DFT results

CaTi2O4-type magnesium aluminate, +1% strain along the [001] axis, no transverse cell relaxation by G0W0+BSE => index of refraction n at a wavelength of 589 nm accounting for electron-hole attraction 1.770; vs measured: unstrained MgAl2O4 (Fd-3m): refractive index 1.72 (mean index)
copper molybdate-III in #2, ε_biax = -4.5% in the (010) plane by DFT (PBEsol) (remark: not the ground state; doubtful: two programs disagree under PBEsol) => DOS within ~0.4 eV of E_F 0.366 states/eV per atom, largest local spin magnetic moment μ_spin 0.000 μB, strain energy E_s 26.86 meV atom⁻¹
Rb2YScSe4 in P2/m, +1.2% uniaxial strain along [001] by PET-OMAD-S (machine-learned potential) => atomic volume 28.3 A^3/atom
Cd2Mg3S2Te3 in #160 by PBE0 => computed E_g 2.16 eV
Co-Mn compound CoMn in #221 by vdW-DF2 => atomic volume 12.3 A^3/atom
Hf-Ir-Cu-Al compound HfIrCuAl in #216 by r2SCAN+SOC => DOS within ~0.2 eV of E_F 0.579 states/eV per atom, average band velocity magnitude at E_F 4.081 10⁵ m/s
V-Mn-Al compound VMn2Al in #225 by SCAN+rVV10 (remark: doubtful) => DOS within ~0.2 eV of E_F 0.400 states/eV per atom, average band velocity magnitude at E_F 4.517 10⁵ m/s, spin polarization near E_F 12.39 %, largest local spin magnetic moment μ_spin 3.256 μB; vs measured: ordered moment 1.5 μB (for Mn, give or take 0.3, by neutron diffraction)
scandium niobium aluminum carbide Sc2NbAlC in #123 by PBEsol+DMFT => maximum dynamically screened moment of a d shell in the paramagnetic state 0.223 μB, instantaneous d-shell moment (maximum over sites) 1.760 μB, QP mass enhancement 1.115